Simulation summary

We ran optB88-vdW on Cs1 F4 Tl1 Zn1 (I4mm, tetragonal) (uniaxial [001] strain of +3%) and found that its volume is 18.6 Å³ per atom.
When Al3 Ge4 La4 Pt1 (C2, monoclinic) is calculated with BEEF-vdW, the volume is 23.9 Å³ per atom.
We ran hybrid DFT (HSE06) on Ag1 Cd1 Pt1 Zn1 (P4mm, tetragonal) (remark: doubtful: it relaxed to a cell whose proportions differ from the given one's by over 8%) and found that its volume is 17.1 Å³ per atom.
When Bi1 In2 O8 Sb1 (Immm, orthorhombic) is calculated with vdW-DF-C09, the volume is 13.4 Å³ per atom.
We ran DFT (PBEsol) on La3Y3Bi3Te2Se (Cm) (at 3 GPa) and found that its volume is 29.3 Å³ per atom.
When Ta5 W3 (P4/mmm, tetragonal) is calculated with DFT-LDA, the volume is 16.5 Å³ per atom.
We ran DFT (PBEsol) on monoclinic Y2O3 (uniaxial [100] strain of +1.5%) and found that its volume is 13.6 Å³ per atom. In experiments on unstrained Y2O3 (Ia-3), the volume is 14.81 Å³/atom (diffraction).
We ran DFT (r2SCAN) on Fe2 Si2 Y1 (I4/mmm, tetragonal) and found that its volume is 14.8 Å³ per atom.
When scheelite YNbO4 (uniaxial [001] strain of -0.75%) is calculated with DFT (r2SCAN), the volume is 12.3 Å³ per atom. In experiments on unstrained YNbO4 (C2/c), the volume is 12.36 Å³/atom (diffraction).
We ran r2SCAN+rVV10 on Al3 Ge1 Ni4 (Im-3m, cubic) and found that its volume is 11.7 Å³ per atom.
When CaAuAs (Cmcm) is calculated with optPBE-vdW, the volume is 23.1 Å³ per atom.
When C3 Si1 (P31m, trigonal) is calculated with DFT (PBEsol), the volume is 8.0 Å³ per atom.
When ordered Ta0.5Nb0.5Ir2Al3 (I4/mmm, tetragonal) is calculated with HISS, the volume is 14.2 Å³ per atom.
When Nb2CSb MAX phase (P63/mmc) is calculated with LAK, the volume is 16.4 Å³ per atom.
We ran MS0 on Al1 Ba1 Cu2 (R-3m, rhombohedral) and found that its volume is 22.7 Å³ per atom.
When Ge2Te5 (C2/m) is calculated with DFT (PBEsol), the volume is 30.0 Å³ per atom.
We ran hybrid DFT (HSE06) on NbFeIr6 (P-6m2) (remark: not the ground state) and found that its volume is 14.3 Å³ per atom.
We ran PET-MAD-S 1.6 (machine-learned potential) on ordered Ga0.75Al0.25As0.5Sb0.5 (P3m1, trigonal) (-2% equibiaxial strain in (11-20)) and found that its volume is 25.1 Å³ per atom.
We ran DFT (PBEsol) on Ag1 Na1 Se1 (F-43m, cubic) and found that its volume is 22.1 Å³ per atom.
When BaSrHgP2 (Cmc21) is calculated with PBE0, the volume is 28.4 Å³ per atom.
When B4 Ba2 Co1 Ir2 Rh1 (C222, orthorhombic) is calculated with optB88-vdW, the volume is 17.1 Å³ per atom.
When ordered Ge0.5Si0.5SSe (C2, monoclinic) is calculated with LAK, the volume is 25.9 Å³ per atom.
We ran PBE0-1/3+SOC on Br1 F2 K1 (P63/mmc, hexagonal) and found that its volume is 24.3 Å³ per atom.
We ran DFT (PBEsol) on wurtzite SiC and found that its volume is 10.3 Å³ per atom. Experiment gives it a volume of 10.34 Å³/atom (diffraction).
We ran DFT (r2SCAN) on Ge1 O6 Si1 Sn1 (P312, trigonal) and found that its volume is 9.6 Å³ per atom.
When As1 Ga2 In2 N3 (Pmm2, orthorhombic) (+3.6% equibiaxial strain in (010)) is calculated with hybrid DFT (HSE06), the volume is 16.6 Å³ per atom.
We ran PET-MAD-S 1.6+D3(BJ) (machine-learned potential) on Ir1 K1 S2 (R-3m, rhombohedral) and found that its volume is 19.7 Å³ per atom.
When MgPtPd2 (P4/mmm) is calculated with DFT (PBEsol), the volume is 14.9 Å³ per atom.
When AlB2-type CaSi2 (at 5 GPa) is calculated with MACE-MPA-0 (machine-learned potential), the volume is 19.0 Å³ per atom. Experimentally, CaSi2 (P-3m1) at ambient pressure has a volume of 22.25 Å³/atom (diffraction).
When In2 Mg1 (Cmmm, orthorhombic) is calculated with AM05, the volume is 24.0 Å³ per atom.
When tetragonal rutile SnO2 (-2% equibiaxial strain in (110)) is calculated with DFT (PBEsol), the volume is 11.8 Å³ per atom. In experiments on unstrained SnO2 (P42/mnm), the volume is 11.91 Å³/atom (diffraction).
When Ba1 N8 O1 Si6 (Imm2, orthorhombic) (at 9 GPa) is calculated with PET-MAD-S 1.6 (machine-learned potential), the volume is 11.3 Å³ per atom.